DFT results

PBE run on ordered MgS0.5Se0.5 [P4/mmm] finished: volume = 19.9 A^3/atom
r2SCAN+rVV10 run on Sn4S2TeSe [Pm] finished: effective mass of electrons = 0.27 m_e
PBE run on RuIrGeSi [P4mm], -1% biaxial strain in the (001) plane finished: volume = 13.7 A^3/atom
PBE0@PBE run on GaS, 2D form finished: calculated minimum direct band gap = 4.136 eV
r²SCAN run on Ir2B3 [C2/m] finished: volume = 10.1 A^3/atom
PET-OMAD-S+D3(BJ) (machine-learned potential) run on In2Al2S5O [C2], -2% uniaxial strain along [100] finished: volume = 17.2 A^3/atom
SevenNet-l3i5 (machine-learned potential) run on In2GaAl2P5 [R3m], +1.2% uniaxial strain along [1-100] finished: volume = 23.0 A^3/atom
PW91 run on Li6NBr3 [I4/m], -4.5% uniaxial strain along [100], other dimensions held finished: calculated band gap = 2.30 eV
r²SCAN run on cubic BaTiO3 [Pm-3m], started as Pmmm (remark: doubtful: it includes the strain energy of another functional's geometry) finished: E − E(P4mm) = 6.17 meV/atom
PBE run on SrMn2O4 [C2/c] finished: E_f = -2.08 eV per atom
LDA run on AgNi2Sn [F-43m] finished: mean density of states in a window of roughly ±0.2 eV centred on EF = 0.629 states/eV per atom, mean Fermi speed = 5.642 10⁵ m/s
optB88-vdW run on Mg14AlSb [P-6m2] finished: volume = 22.4 A^3/atom
HSE06@PBE run on spinel Sn3N4 finished: calculated band gap = 1.55 eV [measured: band gap 1.6 eV (powder, soft X-ray absorption and emission spectroscopy)]
optB86b-vdW run on InGa2AlSe6 [R3], +2.4% biaxial strain in the (0001) plane (remark: doubtful) finished: mean density of states in a window of roughly ±0.2 eV centred on EF = 0.018 states/eV per atom
MACE-MPA-0 (machine-learned potential) run on Sc6VTe2 [P-62m] finished: volume = 22.5 A^3/atom
RPBE run on Sc3TiN4 [Pm-3m] finished: incompressibility = 204 GPa